SiGeO4 [Cm] was studied in LDA (remark: doubtful: it includes the strain energy of another functional's geometry), where its ΔE$_f$ equals -2.45 eV atom⁻¹.
Within r2SCAN+D3(BJ), Ca2 Cl2 S1 [R-3m, #166] is found to have a ΔE$_f$ of -2.67 eV atom⁻¹.
As1 Ba2 O3 S3 Sc1 [Fmm2, #42] was studied in SCAN (remark: doubtful: it includes the strain energy of another functional's geometry), where its ΔE$_f$ equals -2.00 eV atom⁻¹.
Within PBEsol, Ge1 Pb1 Pt2 Zr2 [R3m, #160] is found to have a ΔE$_f$ of -0.87 eV atom⁻¹.
In experiments on NbB2 (P6/mmm), the formation enthalpy is -198 kJ/mol (298 K, calorimetry). Within MACE-MPA-0 (machine-learned potential), NbB$_2$ (niobium diboride) [Pmmn, #59] is found to have a ΔE$_f$ of -0.35 eV atom⁻¹.
Nb4Ti3Mo2 [P-3m1] was studied in MACE-MPA-0 (machine-learned potential), where its ΔE$_f$ equals -0.04 eV atom⁻¹.
Y2W2O9 [P-1] was studied in PBEsol, where its ΔE$_f$ equals -2.81 eV atom⁻¹.
N1 Zr2 [I4$_1$/amd, #141] was studied in MS-PBEl, where its ΔE$_f$ equals -1.23 eV atom⁻¹.
Al1 Ge1 P1 Sr2 [P2$_1$/m, #11] was studied in PBEsol, where its ΔE$_f$ equals -0.77 eV atom⁻¹.
Mg4 Se5 Zn1 [R3m, #160] was studied in r2SCAN+D4 (remark: doubtful: it includes the strain energy of another functional's geometry), where its ΔE$_f$ equals -1.34 eV atom⁻¹.
Within SevenNet-0 (machine-learned potential), Ag2 Se4 Si1 Sr1 [I-42m, #121] is found to have a ΔE$_f$ of -0.76 eV atom⁻¹.
AuNi2Zn [I-4m2] was studied in r2SCAN+rVV10, where its ΔE$_f$ equals -0.07 eV atom⁻¹.
Within MACE-MPA-0 (machine-learned potential), WAs2 [P63/mmc] (remark: doubtful: it relaxed to a cell whose proportions differ from the given one's by over 8%) is found to have a ΔE$_f$ of -0.05 eV atom⁻¹.
Within RPA@r2SCAN, In1 Ir1 Li1 Ta1 [F-43m, #216] is found to have a ΔE$_f$ of -0.47 eV atom⁻¹.
C2 Mo3 N2 Ta1 [P3m1, #156] was studied in MS0 (remark: doubtful: it includes the strain energy of another functional's geometry), where its ΔE$_f$ equals -0.20 eV atom⁻¹.
Ni2 Ta1 W3 [Fmm2, #42] was studied in MACE-MPA-0 (machine-learned potential), where its ΔE$_f$ equals -0.03 eV atom⁻¹.
Within r2SCAN+SOC, LiMoOsIn [F-43m] is found to have a ΔE$_f$ of -0.01 eV atom⁻¹.
Within BLYP, Ca1 La1 Si2 [Amm2, #38] is found to have a ΔE$_f$ of -0.58 eV atom⁻¹.
Within SevenNet-l3i5 (machine-learned potential), Ge4 S1 Se4 Sn1 [R3m, #160] is found to have a ΔE$_f$ of -0.27 eV atom⁻¹.
Within HSE06, Ir3Zn [P4/mmm] is found to have a ΔE$_f$ of -0.09 eV atom⁻¹.
Within LDA, C2 Sb1 Si1 Ta4 [P-6m2, #187] is found to have a ΔE$_f$ of -0.50 eV atom⁻¹.
N3 Nb2 Zr1 [P-6m2, #187] was studied in WC, where its ΔE$_f$ equals -1.70 eV atom⁻¹.
Within PBEsol, As3 Ca2 Ge2 P1 [C2, #5] is found to have a ΔE$_f$ of -0.49 eV atom⁻¹.
Within optPBE-vdW, Ga2 Hf1 Ti1 Zr8 [I4/mmm, #139] (remark: doubtful: it includes the strain energy of another functional's geometry) is found to have a ΔE$_f$ of -0.13 eV atom⁻¹.
Within optB88-vdW, Ba1 F6 Mo1 [R-3, #148] (remark: doubtful: it includes the strain energy of another functional's geometry) is found to have a ΔE$_f$ of -3.14 eV atom⁻¹.
ZnGa$_2$O$_4$ (zinc gallate) [Imma, #74] was studied in HSE06, where its ΔE$_f$ equals -1.83 eV atom⁻¹.
Within PBEsol, Ge3C [P3m1] is found to have a ΔE$_f$ of 0.56 eV atom⁻¹.
TiRu2RhAl2 [Cmmm] was studied in r2SCAN, where its ΔE$_f$ equals -0.93 eV atom⁻¹.
Al2 N1 P1 [Pmc2$_1$, #26] was studied in SevenNet-l3i5+D3(BJ) (machine-learned potential), where its ΔE$_f$ equals -0.90 eV atom⁻¹.
Within rMS-RPBEl, PdNiCuGa [I-4m2] is found to have a ΔE$_f$ of -0.38 eV atom⁻¹.
Ir1 Rh3 [Pm-3m, #221] was studied in HSE06, where its ΔE$_f$ equals -0.01 eV atom⁻¹.
Within LDA, As1 La2 O2 [I4/mmm, #139] is found to have a ΔE$_f$ of -2.88 eV atom⁻¹.